compound, space group, system, theory, mean atomic volume [Å3/atom], lab value
PdSe2Br6, "P-1, triclinic", -, HSE06+D3, 32.6, -
α-germanium(IV) nitride, -, -, MACE-MPA-0+D3(BJ) (machine-learned potential), 12.6, -
In3CuNi2, "P-3m1, trigonal", -, DFT (r2SCAN), 15.5, -
BiSeO, "I4/mmm, tetragonal", [001] axis strained uniaxially by +2%, PET-OMat-S (machine-learned potential), 21.4, -
Pd2CuSn4, R-3m, at 2 GPa, BEEF-vdW, 21.6, -
tungsten monohydride, "P63/mmc, hexagonal", -, DFT-PBEsol, 8.7, -
InGa3P3As, Amm2, -1% uniaxial strain along [001], MS-B86bl, 22.5, -
Ni2Pt5Co, "I4/mmm, tetragonal", -, EAM (force field), 13.3, -
Nb2Li2Se3O, "P3m1, trigonal", -, DFT (r2SCAN), 16.0, -
HfTiGe2Si2, C2, -, DFT-PBEsol, 15.6, -
Sc4CaSrO8, "F-43m, cubic", -, rigid-ion Morse (force field), 14.0, -
SnPbTe2, "R3m, rhombohedral", [1-100] axis strained uniaxially by +2.4%, optB88-vdW, 35.3, -
GaInSbAs, "Pm, monoclinic", -, DFT (r2SCAN), 28.7, -
Ga2Cu2CaBa, "P-3m1, trigonal", -, PET-OMAD-S (machine-learned potential), 22.3, -
Si5CGe4, I-4m2, -, rMS-RPBEl, 18.9, -
Li2B2STe2Se, "C2, monoclinic", -, PET-MAD-S 1.6 (machine-learned potential), 19.4, -
B1 cadmium(II) oxide, -, (001)-plane biaxial strain: +1.6%, LAK, 14.0, unstrained CdO (Fm-3m): volume = 12.95 Å³/atom (diffraction)
AlScN2, "R3m, rhombohedral", (0001)-plane biaxial strain: +3%, DFT (LDA), 12.5, -
Sc3C2, "R-3m, rhombohedral", -, PET-OMat-S (machine-learned potential), 16.7, -
Lu2S2Te, "P-3m1, trigonal", -, optB88-vdW, 25.3, -
GaCoBa2, "R3m, rhombohedral", [11-20] axis strained uniaxially by -0.5%, DFT-PBEsol, 33.1, -
WMoS6, "C2/m, monoclinic", -, HISS, 18.8, -
HgTi, "P4/nmm, tetragonal", -, hybrid DFT (HSE06), 19.0, HgTi (P4/mmm): volume = 18.29 Å³/atom (diffraction)
H4SnNCl3, R3, -, DFT-PBEsol, 18.7, -